Simulation summary

With optB88-vdW, we obtain for CO₂ (space group R3̄c) (under 1 GPa pressure) a mean atomic volume of 12.8 Å3/atom. As measured, CO2 (Pa-3) at ambient pressure has a volume of 14.82 Å³/atom (150 K, diffraction).